{"formula": "calcium chromate(V) (Ca3Cr2O8)", "sg": "#5", "xc": "r2SCAN+U", "density [g/cm³]": 3.61}
{"formula": "Ba2SrPd4Bi3", "sg": "#115", "xc": "r2SCAN+rVV10", "states at Fermi level with spin-orbit coupling [per eV per atom]": 0.48}
{"formula": "LaOS", "sg": "#139", "xc": "r²SCAN", "r2SCAN gap without the coupling [eV]": 2.20, "measured": "LaOS (Cmce): band gap 2.56 eV (powder, diffuse reflectance)"}
{"formula": "NaCaTlPb", "sg": "#216", "xc": "r²SCAN", "nearest neighbours (Ca–Tl) [Å]": 3.33, "nearest neighbours (Na–Pb) [Å]": 3.33, "nearest neighbours (Na–Tl) [Å]": 3.33}
{"formula": "beta-Cs2I4O11", "xc": "r2SCAN+SOC", "valence spin splitting [meV]": 0.00, "valence spin splitting coefficient α [eV Å]": 0.00, "conduction spin splitting [meV]": 0.00, "conduction spin splitting coefficient α [eV Å]": 0.00}
{"formula": "Sr2Mg", "sg": "#139", "xc": "r²SCAN", "interband ε2 (3 eV)": 4.5, "interband ε2 (5 eV)": 1.3}
{"formula": "ScTa2Fe3", "sg": "#123", "xc": "r²SCAN", "states at the Fermi level per eV per atom of its element (Sc 3d)": 0.30, "states at the Fermi level per eV per atom of its element (Ta 5d)": 0.45, "states at the Fermi level per eV per atom of its element (Fe 3d)": 0.42}
{"formula": "LiNb3Rh4Bi4", "sg": "#121", "xc": "r²SCAN", "r2SCAN gap without the coupling [eV]": 0.61}
{"formula": "C4H8N4", "sg": "#14", "xc": "r2SCAN+rVV10", "mean Bader basin volume (C) [Å³]": 8.4, "mean Bader basin volume (H) [Å³]": 5.4, "mean Bader basin volume (N) [Å³]": 13.7}
{"formula": "AcTaS4", "sg": "#141", "xc": "r2SCAN+rVV10 shifted to the HSE06 gap", "refractive index at 589 nm (across c)": 2.44, "refractive index at 589 nm (along c)": 2.63}
{"formula": "La2Pt5Ga4", "sg": "#69", "xc": "r²SCAN", "bulk modulus [GPa]": 132}
{"formula": "lead sulfide (PbS)", "sg": "#186", "xc": "r2SCAN+rVV10", "bulk over shear modulus": 1.94, "longitudinal sound speed [km/s]": 2.96, "transverse sound speed [km/s]": 1.63, "mean sound speed [km/s]": 1.82, "Debye temperature [K]": 181, "minimum lattice thermal conductivity [W/(m K)]": 0.38, "measured": "PbS (Fm-3m): longitudinal speed of sound 3450 m/s (300 K, ultrasonic pulse-echo), mean speed of sound 2.128 km/s, Debye temperature 227 K (200 K, calorimetric); PbS (NaCl type, Fm-3m): transverse speed of sound 1910 m/s"}
{"formula": "magnesium arsenate (Mg3(AsO4)2)", "sg": "#82", "xc": "r²SCAN", "mean Bader charge (Mg) [e]": 1.78, "mean Bader charge (As) [e]": 2.84, "mean Bader charge (O) [e]": -1.38}
{"formula": "RaSrTa2O7", "sg": "#71", "xc": "r²SCAN", "field gradient Vzz (Ra) [×10²¹ V/m²]": -39.9, "field gradient's asymmetry (Ra)": 0.27, "field gradient Vzz (Ta) [×10²¹ V/m²]": -16.3, "field gradient's asymmetry (Ta)": 0.40, "quadrupole coupling size (Ta) [MHz]": 1251, "highest NQR line (Ta) [MHz]": 264}
{"formula": "β-gallium oxyhydroxide", "xc": "r²SCAN", "gap slope with pressure [meV/GPa]": 67.6, "calculated gap slope with log volume [eV]": -10.1, "calculated least direct gap slope with log volume [eV]": -9.16, "hydrostatic bulk modulus [GPa]": 150}
{"formula": "Rb2PaF6", "sg": "#136", "xc": "r²SCAN", "nearest neighbours (Pa–F) [Å]": 2.20, "nearest neighbours (Rb–F) [Å]": 2.75}